First-principles data

Calculations on BFe3 [#62] with r2SCAN meta-GGA (remark: doubtful) yield a volume per atom of 10 Å³ per atom.
With DFT (PBEsol), we obtain for AlGaN2 [#156] (25% unlike-species pairs, P3m1 ordering) a volume per atom of 11 Å³ per atom.
Calculations on Ni2Zn3Zr [#191] with r2SCAN meta-GGA yield a volume per atom of 14 Å³ per atom.
Calculations on CuSSbSi [#160] with MACE-MPA-0+D3(BJ) (machine-learned potential) yield a volume per atom of 21 Å³ per atom.
With MACE-MPA-0 (machine-learned potential), we obtain for CaMnF6 [P312] a volume per atom of 15 Å³ per atom.
With r2SCAN meta-GGA, we obtain for Fe2Rh3Pt2 [C2/m] (remark: not the ground state) a volume per atom of 14 Å³ per atom.
With SevenNet-0 (machine-learned potential), we obtain for Li4ScSn [#216] a volume per atom of 17 Å³ per atom.
With DFT (PBEsol), we obtain for C8Hf3Si5 [#156] a volume per atom of 12 Å³ per atom.
Calculations on CrNb5 [#65] with r2SCAN meta-GGA yield a volume per atom of 17 Å³ per atom.
Calculations on full-Heusler Co2GaZr with SOGGA yield a volume per atom of 13 Å³ per atom.
With HSE06 hybrid DFT, we obtain for tetragonal scheelite LuNbO4 a volume per atom of 12 Å³ per atom.
With optB88-vdW, we obtain for Au2Ga3Zn [#224] a volume per atom of 20 Å³ per atom.
In the lab, OSr (Fm-3m) shows a volume of 14.99 Å³/atom (diffraction). Calculations on NaCl-type OSr with rev-vdW-DF2 yield a volume per atom of 17 Å³ per atom.
Measurements on unstrained InP (F-43m) find a volume of 25.27 Å³/atom (diffraction). With DFT-LDA, we obtain for NaCl-type InP (biaxially strained by -1.5% in the (001) plane) a volume per atom of 19 Å³ per atom.
Calculations on AlMoN2 [#51] with DFT (PBEsol) yield a volume per atom of 9 Å³ per atom.
With DFT (PBEsol), we obtain for Ge4HfTa4TiZr2 [#99] a volume per atom of 18 Å³ per atom.